DFT results

Ca<sub>9</sub>Y<sub>2</sub>O<sub>12</sub> (space group C2/m)
functional: HSE06
cell volume per atom: 14.2 Å^3/atom

Hf5SiN3 (space group P3m1)
functional: r2SCAN
cell volume per atom: 14.3 Å^3/atom

Cs<sub>6</sub>TaO<sub>4</sub> (space group C222<sub>1</sub>)
functional: r2SCAN+rVV10
cell volume per atom: 45.8 Å^3/atom

Ca<sub>4</sub>MgTe<sub>3</sub>Se<sub>2</sub> (space group Cm)
functional: r2SCAN
cell volume per atom: 29.0 Å^3/atom

K<sub>2</sub>Zr<sub>3</sub>N<sub>4</sub>Te (space group P4/nmm)
functional: r2SCAN
cell volume per atom: 19.9 Å^3/atom

MgHf<sub>2</sub>N<sub>2</sub> (space group R-3m)
functional: r2SCAN
cell volume per atom: 13.7 Å^3/atom

CsAgI2 (space group Cmcm)
functional: r2SCAN+rVV10
cell volume per atom: 39.8 Å^3/atom

AcPt<sub>2</sub>As<sub>2</sub> (space group Pnma)
functional: r2SCAN
cell volume per atom: 21.5 Å^3/atom

Au2Zr5N4 (space group R-3m)
functional: r2SCAN
cell volume per atom: 14.3 Å^3/atom

BiScO4 (space group I41md)
functional: r2SCAN
cell volume per atom: 13.0 Å^3/atom

YScS3 (space group Pnma)
functional: r2SCAN+rVV10
cell volume per atom: 21.1 Å^3/atom

TiO(SO<sub>4</sub>) (space group Pnma)
functional: r2SCAN
cell volume per atom: 12.2 Å^3/atom
experiment: volume 12.95 Å³/atom (298 K, diffraction)